{"compound": "hexagonal indium(I) iodide (InI)", "space_group": "P6_3/mmc", "method": "GGA-PBE", "volume per atom [Å3/atom]": 53.9, "experiment": "InI (Cmcm): volume 37.20 Å³/atom (diffraction)"}
{"compound": "monoclinic Sc5GaN6", "space_group": "C2/m", "method": "GGA-PBEsol", "remark": "doubtful: the gap is so narrow that the bands may be crossed or inverted", "calculated smallest direct gap [eV]": 0.349}